Ba4AgAuO6 [No. 63], under 15 GPa / r2SCAN / volume 15.9 Å³ per atom; vs experiment: Ba4AgAuO6 (Cmcm) at ambient pressure: volume = 18.22 Å³/atom (diffraction)
PuTl3 [No. 221], (111) biaxial strain, ε = +1.5% / CHGNet 0.3.0 (machine-learned potential) / volume 29.2 Å³ per atom